Simulation summary

Q: What does PBE+U give for Lu2Mn2Ga2O9 [Pbam, No. 55]?
A: The volume is 13.0 Å³/atom.

Task: estimate the rev-vdW-DF2 result for TiMo3Se4Te4 [Pm] (+1.2% biaxial strain in the (001) plane).
Answer: volume 23.7 Å³/atom

Q: What does r2SCAN give for Rb3Sr [Pm-3m, No. 221]?
A: The computed band-gap energy is 0.00 eV.

Task: estimate the rSCAN result for ordered NiS0.5Se0.5 [P3m1, No. 156].
Answer: computed band-gap energy 0.00 eV

Q: What does MACE-MPA-0 (machine-learned potential) give for BaSr2Ru3O9 [P4/mmm] (+0.5% biaxial strain in the (100) plane)?
A: The total energy per atom referenced to zero strain is 0.406 meV atom⁻¹ and the mean in-plane stress σ_∥ (positive = tensile) is 1.010 GPa.

Task: estimate the GFN1-xTB (tight binding) result for W4SSe7 [P3m1] (-2.4% biaxial strain in the (0001) plane).
Answer: orientationally averaged effective hole mass (harmonic average) 1.225 mₑ, total energy per atom referenced to zero strain 14.46 meV atom⁻¹ and mean in-plane stress σ_∥ (positive = tensile) -5.442 GPa

Q: What does PBEsol give for Li4GaBSb2 [R-3m, No. 166] (under 1.5 GPa pressure)?
A: The density of electronic states g(E) within roughly 0.4 eV on either side of the Fermi level is 0.217 states/eV per atom.

Task: estimate the LDA result for In4GaBi5 [I-4m2] (on the lattice of In4GaSb5).
Answer: computed band-gap energy 0.00 eV

Task: estimate the PBEsol result for BaMg4 [I4/mmm, No. 139].
Answer: density of electronic states g(E) within roughly 0.2 eV on either side of the Fermi level 0.842 states/eV per atom, single-crystal elastic constant C11 21.35 GPa, single-crystal elastic constant C12 26.92 GPa, single-crystal elastic constant C13 24.04 GPa, single-crystal elastic constant C33 38.69 GPa and single-crystal elastic constant C44 15.66 GPa

Q: What does r2SCAN give for 51R-SiC [R3m] (+0.75% uniaxial strain along [0001])?
A: The volume is 10.4 Å³/atom.
Measurements on unstrained SiC (51-layer polytype, R3m) find a volume of 10.34 Å³/atom (diffraction).

Task: estimate the PBE result for molybdenum monophosphide (MoP) [P-6m2, No. 187] (ε_biax = +1.2% in the (0001) plane).
Answer: density of electronic states g(E) within roughly 0.2 eV on either side of the Fermi level 0.438 states/eV per atom, ⟨v_F⟩ 5.661 10⁵ m/s, total energy per atom referenced to zero strain 4.562 meV atom⁻¹ and mean in-plane stress σ_∥ (positive = tensile) 4.302 GPa

Task: estimate the PW91 result for FeCo2Pd [P4mm, No. 99] (ε_biax = +3.6% in the (110) plane).
Answer: net spin moment 1.65 Bohr magnetons per atom

Task: estimate the PBE result for hexagonal indium mononitride.
Answer: volume 16.0 Å³/atom
When it is measured, the volume is 15.39 Å³/atom (diffraction).

Q: What does PBEsol give for CsTlI2 [P-3m1]?
A: The bulk modulus is 13 GPa.

Task: estimate the HSE06 result for titanium(IV) oxide (TiO2) [P3221, No. 154] (ε_biax = +1.2% in the (11-20) plane).
Answer: computed band-gap energy 5.03 eV
In the lab, unstrained TiO2 (phase not stated) shows a band gap of 3.0 eV (bulk).

Q: What does PBEsol give for Cs2WCl6 [Fm-3m] (on the lattice of Rb2WCl6)?
A: The bulk modulus is 21 GPa.

Q: What does PBEsol give for HfNiSi4 [R-3m, No. 166]?
A: The formation energy from the elements is -0.43 eV atom⁻¹.

Q: What does MACE-MPA-0 (machine-learned potential) give for LiCdPO4 [I-4]?
A: The volume is 13.8 Å³/atom.
In experiments on LiCdPO4 (Pna21), the volume is 11.54 Å³/atom (diffraction).

Task: estimate the PBE result for 2H-copper aluminum dioxide (remark: without LO-TO splitting).
Answer: highest Γ-point phonon frequency 814 1/cm
Experimentally, CuAlO2 (delafossite, R-3m) has a highest zone-centre phonon of 767 cm⁻¹ (powder, Raman spectroscopy).

Task: estimate the PBE result for InGaSnO5 [P2/m, No. 10] (ε_biax = -1.5% in the (001) plane).
Answer: largest Sn–ligand distance in the first coordination shell 2.161 angstrom and lattice strain Δd/d_0 of the (001) planes 1.529 %

Task: estimate the PBE result for otavite (cadmium(II) carbonate) [R-3c, No. 167].
Answer: computed smallest valence-to-conduction band gap at the same k-point 3.581 eV

Task: estimate the LDA+U result for a 2D sheet of TaMoO4 (-0.75% in-plane biaxial strain).
Answer: work function φ 7.73 eV

Task: estimate the PET-OMAD-S (machine-learned potential) result for Hf3NbTi2N6 [C2/m, No. 12].
Answer: G_Hill 148.7 GPa, polycrystalline Young's modulus (Hill) 377.4 GPa, ν_VRH 0.269, polycrystalline longitudinal elastic wave velocity v_l 6.680 km/s, polycrystalline transverse sound velocity 3.753 km/s and Debye temperature from elastic constants 566.1 K

Q: What does PBE0@PBE give for KLiTaNbSe6 [R3, No. 146]?
A: The computed band-gap energy is 1.76 eV.

Task: estimate the revPBE result for CoPtNi2Al4 [I4/mmm, No. 139] (under biaxial strain of -1.5% in the (001) plane, other dimensions fixed).
Answer: density of electronic states g(E) within roughly 0.2 eV on either side of the Fermi level 0.478 states/eV per atom, spin polarization around the Fermi energy -21.37 % and maximum spin magnetic moment on a single atom 0.831 μB

Task: estimate the WC result for Pb3ZrTi2O9 [Cm, No. 8] (remark: doubtful).
Answer: electron effective mass m* 0.81 mₑ

Task: estimate the PBE+D3(BJ) result for Cs2Rb2NCl [Pm, No. 6] (remark: doubtful: it includes the strain energy of another functional's geometry).
Answer: formation energy from the elements -0.36 eV atom⁻¹

Task: estimate the PBEsol result for GaFeO3 [R-3, No. 148] (-4.5% [1-100] uniaxial strain, lateral dimensions fixed).
Answer: net spin moment 0.00 Bohr magnetons per atom
In the lab, unstrained GaFeO3 (orthorhombic Pc2_1n, Pna21) shows a saturation moment per atom of 0.09 μB (ceramic, 5 K, vibrating sample magnetometry).

Task: estimate the PBEsol result for TaTiN2 [P-6, No. 174] (under biaxial strain of +1.5% in the (0001) plane, other dimensions fixed).
Answer: average nearest-neighbour interatomic distance 2.070 angstrom, distance from titanium to the closest atom in its first coordination shell 2.132 angstrom and largest Ti–ligand distance in the first coordination shell 2.140 angstrom

Task: estimate the PBE result for Fe3CdSn [R3m, No. 160] (ε_biax = -1.5% in the (0001) plane).
Answer: lattice strain Δd/d_0 of the (0001) planes 0.813 %

Q: What does PET-OMat-S (machine-learned potential) give for SbNi2AlO6 [R3, No. 146]?
A: The softest optical mode frequency at q = 0 (negative if unstable) is 181.8 1/cm.

Q: What does PBE+D3(BJ) give for NbSeTe [P63mc]?
A: The single-crystal elastic constant C33 is 75.35 GPa, the single-crystal elastic constant C44 is 9.02 GPa and the ν_VRH is 0.285.